First-principles data

At the PET-OMAD-S (machine-learned potential) level, BaCd in R$\bar{3}$m shows a volume of 36 Å³/atom.
In the lab, unstrained PbSe (Fm-3m) shows a volume of 28.67 Å³/atom (298 K, diffraction). According to PBEsol+SOC, rock-salt PbSe (-1.6% biaxial strain in the (001) plane) has a volume of 27 Å³/atom.
According to optB88-vdW, GaBP$_2$ in P$\bar{4}$m2 (-1% biaxial strain in the (001) plane) has a volume of 16 Å³/atom.
Measurements on unstrained CsAu (Pm-3m) find a volume of 38.71 Å³/atom (diffraction). At the rSCAN level, CsAu in Pm-3m (+0.5% biaxial strain in the (001) plane) shows a volume of 40 Å³/atom.
At the PBEsol level, B2 CoAl (-0.8% biaxial strain in the (001) plane) shows a volume of 11 Å³/atom.
At the PET-OMat-S (machine-learned potential) level, YAlN$_2$ in P3m1 (-2% biaxial strain in the (0001) plane) shows a volume of 14 Å³/atom.
According to PET-OMat-S+D3(BJ) (machine-learned potential), YGaN$_2$ in P$\bar{4}$m2 has a volume of 15 Å³/atom.
Measurements on TiS2 (C2/m) find a volume of 39.12 Å³/atom (diffraction). At the WC level, TiS$_2$ in I4$_1$/amd shows a volume of 19 Å³/atom.
According to r2SCAN, NbCo$_2$Al in P4/mmm has a volume of 13 Å³/atom.
Experiment gives OsO2 (P42/mnm) a volume of 10.75 Å³/atom (diffraction). According to PBEsol, OsO$_2$ in P4$_2$/mnm has a volume of 11 Å³/atom.
At the PBEsol level, ordered Ga$_{0.75}$Al$_{0.25}$Sb in R3m shows a volume of 29 Å³/atom.
In experiments on KMgF3 (Pm-3m), the volume is 12.70 Å³/atom (diffraction). At the PBEsol level, perovskite KMgF$_3$ in Pm$\bar{3}$m shows a volume of 13 Å³/atom.
In experiments on Sn (I41/amd) at ambient pressure, the volume is 27.06 Å³/atom (298 K, diffraction). According to GFN1-xTB (tight binding), white tin (Sn) (at 1 GPa) has a volume of 22 Å³/atom.
At the PW91 level, B1 MgSe (at 1.5 GPa) shows a volume of 20 Å³/atom.
In experiments on Ti2Sn (P63/mmc), the volume is 17.81 Å³/atom (diffraction). At the PBEsol level, Ti2Sn in P63/mmc shows a volume of 18 Å³/atom.
At the PET-OMat-S (machine-learned potential) level, WMoC in R3m shows a volume of 12 Å³/atom.